Simulation summary

LaHSe [P63/mmc]
functional: HSEsol
volume: 19.0 Å³/atom

Cs$_{2}$LiScCl$_{6}$ [P$\bar{3}$m1, no. 164]
functional: r²SCAN+rVV10
volume: 27.4 Å³/atom
lab value: Cs2LiScCl6 (R-3m): volume = 27.66 Å³/atom (diffraction)

W$_{2}$Ni$_{3}$B [P6$_{3}$/mmc, no. 194], spin-restricted
functional: r²SCAN
shear modulus: 117 GPa
Young's modulus: 311 GPa

Y$_{2}$GeI$_{2}$ [P$\bar{3}$m1, no. 164]
functional: r²SCAN+rVV10
density: 5.14 g/cm³
energy above competing phases: -56 meV/atom
cohesive energy: 4.58 eV/atom

Lu3BBi [Pm-3m]
functional: r²SCAN
net moment: 0.00 μB/atom

Ho$_{3}$Hg [Pmc2$_{1}$, no. 26]
functional: r²SCAN
density: 10.29 g/cm³
states at Fermi level: 0.86 per eV per atom

La$_{2}$NiFeO$_{6}$ [R$\bar{3}$, no. 148]
functional: r²SCAN+U
density: 6.88 g/cm³
energy above competing phases: 11 meV/atom
states at Fermi level: 0.12 per eV per atom

defect chalcopyrite ZnGa$_{2}$Te$_{4}$
functional: r²SCAN+rVV10
net moment: 0.00 μB/atom

rock salt NaF [Fm$\bar{3}$m, no. 225]
functional: PET-MAD corrected by r²SCAN
heat of fusion per mass: 779 kJ/kg
size of the change of volume on melting: 22 %

CaMgPt2As2 [P63/mmc]
functional: GGA-PBE
volume: 19.5 Å³/atom

Eu2Cu2SiAs [Pc]
functional: r²SCAN
bulk modulus: 72 GPa

beta-Zr$_{2}$N$_{2}$S
functional: HSE
theoretical least direct gap: 2.62 eV
density: 5.59 g/cm³
energy above competing phases: -177 meV/atom

CrSi$_{2}$P$_{2}$Cl$_{2}$ [Cm, no. 8]
functional: r²SCAN
volume: 22.3 Å³/atom

Cs$_{2}$NiSb$_{2}$ [Pnma, no. 62]
functional: HSE
theoretical least direct gap: 1.71 eV

TiS2 [Pnnm]
functional: GGA-PBE
energy of formation: -1.19 eV/atom
lab value: TiS2 (hexagonal, P-3m1): formation enthalpy = -407.1 kJ/mol, or -1.406 eV/atom (298 K)

AcN [Pnma, no. 62]
functional: r²SCAN+rVV10
volume: 21.0 Å³/atom